{"compound": "BaPbN2C2S2Cl2", "space_group": "Pm", "method": "PET-OMat-S (machine-learned potential)", "remark": "doubtful: it includes the strain energy of another functional's geometry", "energy of formation [eV/atom]": -0.79}
{"compound": "IrTe2", "space_group": "Pa-3", "system": "neutral Ir vacancy defect (VIr), 24-atom host supercell, Te-rich regime", "method": "optB88-vdW", "remark": "doubtful: it includes the strain energy of another functional's geometry", "defect formation energy [eV]": -0.93}
{"compound": "cubic CdF2(111) surface", "system": "slab thickness = 15.9 Å", "method": "PBE0@PBE", "calculated band gap [eV]": 5.81, "experiment": "bulk CdF2 (Fm-3m): band gap = 7.8 eV (an indirect gap, at an unstated temperature)"}
{"compound": "NaLi2Sc3N3Cl3(010) surface", "space_group": "Cm", "system": "slab thickness = 15.0 Å", "method": "GGA-PBE", "ionization energy [eV]": 4.73}
{"compound": "RhO2", "space_group": "P42/mnm", "system": "Sb substituting for Rh, 1 in 8", "method": "r²SCAN", "density of states within about 0.4 eV of the Fermi level [states/eV per atom]": 0.487}
{"compound": "WMoTe4", "space_group": "Cm", "system": "sheet, 2-layer stack", "method": "rev-vdW-DF2", "remark": "doubtful", "electron affinity [eV]": 3.78}
{"compound": "WMoS3Se", "space_group": "Pm", "system": "sheet, 3-layer stack", "method": "LDA", "remark": "doubtful", "mean electron mass [m_e]": 0.51}
{"compound": "Na4MgTe2Cl2(100) surface", "space_group": "I4/mmm", "system": "slab thickness = 8.8 Å", "method": "r²SCAN", "calculated band gap [eV]": 1.99}